At the HSE06 hybrid DFT level, triclinic Lu₄O₁₂Zr₃ (P-1) shows a calculated least direct gap of 5.96 eV and a calculated band gap with spin-orbit coupling of 5.82 eV.
According to HSE06 hybrid DFT, (SeOF3)(PF6) (Pnma) has a calculated least direct gap of 4.29 eV.
At the HSE06 hybrid DFT level, tetragonal Ga₂MgN₄Si (I-42m) shows a calculated least direct gap of 4.37 eV.
At the HSE06 hybrid DFT level, Ca2AsI (R-3m) shows a calculated least direct gap of 2.62 eV.
At the HSE06 hybrid DFT level, trigonal MnS₂Zn (P3m1) shows a calculated least direct gap of 3.32 eV.
According to r2SCAN+U+rVV10, rhombohedral K₆Li₂MnW₆O₂₄·12H₂O (R-3m) has a calculated least direct gap of 3.13 eV.
At the HSE06 hybrid DFT level, rhombohedral AlH₆LiMg (R3) shows a calculated least direct gap of 4.29 eV.
According to HSE06 hybrid DFT, tetragonal BiO₈P₂Y (I-4m2) has a calculated least direct gap of 6.24 eV.
At the HSE06 hybrid DFT level, orthorhombic Ba₂I₂O (Ibam) shows a calculated least direct gap of 4.36 eV.
At the HSE06 hybrid DFT level, rhombohedral ordered Ga₀.₅Al₀.₅As₀.₅P₀.₅ (R3m) shows a calculated least direct gap of 2.18 eV.
According to HSE06 hybrid DFT, Rb2Mo3O10 (C2/c) has a calculated least direct gap of 4.97 eV.
According to HSE06 hybrid DFT, Ba3SiI2 (Fddd) has a calculated least direct gap of 0.64 eV.
Experimentally, SrTe (Fm-3m) has a smallest direct gap of 3.6 eV (optical spectroscopy). At the HSE06 hybrid DFT level, B1 SrTe shows a calculated least direct gap of 3.29 eV.
As measured, F3In (R-3c) has a band gap of 8.2 eV. According to HSE06 hybrid DFT, rhombohedral F₃In (R-3c) has a calculated least direct gap of 6.48 eV.
According to HSE06 hybrid DFT, orthorhombic FInO (Fddd) has a calculated least direct gap of 3.11 eV.
According to HSE06 hybrid DFT, Ra3CaN2F2 (Cm) has a calculated least direct gap of 1.93 eV.
At the r2SCAN+U level, tetragonal GdO₄V (I4₁/amd) shows a calculated least direct gap of 3.41 eV.
Experiment gives CuAlTe2 (I-42d) a band gap of 2.06 eV. According to HSE06 hybrid DFT, CuAlTe2 (I-42d) has a calculated least direct gap of 2.20 eV.
At the HSE06 hybrid DFT level, Sr2MgP2 (Cmc21) shows a calculated least direct gap of 2.21 eV and a calculated band gap with spin-orbit coupling of 1.96 eV.
According to HSE06 hybrid DFT, rhombohedral Ba₃Ir₂O₉ (R-3c) has a calculated least direct gap of 2.35 eV.
According to HSE06 hybrid DFT, rhombohedral BaCd₂O₈P₂ (R-3) has a calculated least direct gap of 4.47 eV.
At the r2SCAN meta-GGA level, ZnAlON (Pmc21) shows a calculated least direct gap of 2.89 eV.
At the HSE06 hybrid DFT level, Ag2HgSiTe2S2 (C2) shows a calculated least direct gap of 1.20 eV and a calculated band gap with spin-orbit coupling of 1.06 eV.
At the HSE06 hybrid DFT level, trigonal BaF₆Zn₂ (P-31m) shows a calculated least direct gap of 7.31 eV and a calculated band gap with spin-orbit coupling of 7.11 eV.